Within r2SCAN meta-GGA, orthorhombic MgHg3S4 in Amm2 (applied [001]–[010] shear of +3.6%) is found to have a calculated minimum direct band gap of 0.499 eV.
Within HSE06 hybrid DFT, monoclinic Pb3GeTeSSe2 in C2/m (at the lattice parameters of Pb3SnTeSSe2) is found to have a calculated minimum direct band gap of 0.935 eV.
Within HSE06 hybrid DFT, orthorhombic CN in Pnnm is found to have a calculated minimum direct band gap of 6.127 eV and a hole conductivity effective mass (directional harmonic mean) of 0.596 m0.
Ag2Al2S3Te in C2 (-0.8% uniaxial strain along [001]) was studied in GW (G0W0 from HSE06), where its calculated minimum direct band gap equals 3.035 eV.
tetragonal CrBaO4 in I4_1/a (uniaxial strain ε = -0.5% along [100]) was studied in GGA-PBEsol, where its calculated minimum direct band gap equals 2.594 eV. In experiments on unstrained CrBaO4 (Pnma), the band gap is 2.63 eV.
trigonal Sn2MgO3 in P3m1 was studied in GW (G0W0 from HSE06), where its calculated minimum direct band gap equals 2.825 eV.
trigonal NiCs2TeO6 in P-3m1 (under 16 GPa) was studied in GGA-PBEsol, where its calculated minimum direct band gap equals 1.521 eV.
triclinic C26H8Br2F14N2O4 in P-1 (under 2 GPa) was studied in PBE0, where its calculated minimum direct band gap equals 3.198 eV.
Within HSE06 hybrid DFT, tetragonal Al2ZnGeN4 in I-42m is found to have a calculated minimum direct band gap of 4.277 eV.
Within GGA-PBEsol, orthorhombic ZnTl2S2 in Ibam is found to have a calculated minimum direct band gap of 1.149 eV.
Within HSE06 hybrid DFT, orthorhombic Zn4S3Se in Amm2 is found to have a calculated minimum direct band gap of 1.037 eV.
rhombohedral Al3GaBP5 in R3m (at the lattice parameters of GaAl3BAs5) was studied in HSE06 hybrid DFT, where its calculated minimum direct band gap equals 1.532 eV.
W2CrSe4Te2 in P3m1 (at 8 GPa) was studied in HSE06 hybrid DFT, where its calculated minimum direct band gap equals 1.389 eV.
Within GGA-PBEsol, trigonal IrZnCsCl6 in P312 is found to have a calculated minimum direct band gap of 2.258 eV.
C2H8ClNOGe in P-1 (on the lattice of C2H8ClNOSi) was studied in r2SCAN+rVV10, where its calculated minimum direct band gap equals 4.665 eV.
Sr2TeSeV4O16 in C2/m was studied in HSE06 hybrid DFT, where its calculated minimum direct band gap equals 2.515 eV.
Within r2SCANh, Ca4NiSe6 in R-3c is found to have a calculated minimum direct band gap of 0.617 eV.
Within r2SCAN meta-GGA, rhombohedral C6H12N3OP in R3m (under 2 GPa) is found to have a calculated minimum direct band gap of 4.585 eV.
Within ωB97X, C12H4I4Se2S4 in P-1 (at 2 GPa) is found to have a calculated minimum direct band gap of 3.635 eV.
orthorhombic Se in Pnnm was studied in evGW0@r2SCAN, where its calculated minimum direct band gap equals 2.580 eV. As measured, Se (P3221) has a smallest direct gap of 1.95 eV (at an unstated temperature).
Within HSE06 hybrid DFT, trigonal Ca2TeF2 in P-3m1 is found to have a calculated minimum direct band gap of 2.450 eV.
Within r2SCAN meta-GGA, GaBAs2 in R3m (on the lattice of InBAs2) is found to have a calculated minimum direct band gap of 0.213 eV.
InSb-I was studied in HSE12s, where its calculated minimum direct band gap equals 0.351 eV. In experiments on it, the band gap is 0.17 eV (zincblende, 300 K).
orthorhombic MoW3Se6Te2 in Pmm2 (applied [010]–[001] shear of +6.75%) was studied in HSE06@PBE, where its calculated minimum direct band gap equals 1.326 eV.
monoclinic PtNi3Ti3As4 in Cm was studied in evGW0@r2SCAN, where its calculated minimum direct band gap equals 1.226 eV.
Within DD-PBE0, monoclinic benzene (C6H6) is found to have a calculated minimum direct band gap of 7.130 eV.
Within HSE06 hybrid DFT, orthorhombic PtSrH4 in Immm (applied [001]–[100] shear of +2.25%) is found to have a calculated minimum direct band gap of 2.942 eV, a hole conductivity effective mass (directional harmonic mean) of 0.577 m0, an energy relative to the unstrained structure of 0.233 meV atom⁻¹ and a tangential stress of 0.268 GPa.
Within HSE06+D3(BJ), rhombohedral P2S2Se in R-3m is found to have a calculated minimum direct band gap of 0.791 eV and a hole conductivity effective mass (directional harmonic mean) of 0.346 m0.
tetragonal C2HgN2 in I-42d (applied [110]–[001] shear of +1.5%) was studied in DSH, where its calculated minimum direct band gap equals 8.715 eV.
trigonal SnSeO in P3_1 (+0.5% (0001) biaxial strain) was studied in B1WC, where its calculated minimum direct band gap equals 2.291 eV.
Within HSE06+D3(BJ), orthorhombic CF4 in Fdd2 is found to have a calculated minimum direct band gap of 11.80 eV.
tetragonal AlNaSiSe4 in I-4 (at the lattice parameters of NaAlSiS4) was studied in DSH, where its calculated minimum direct band gap equals 4.642 eV.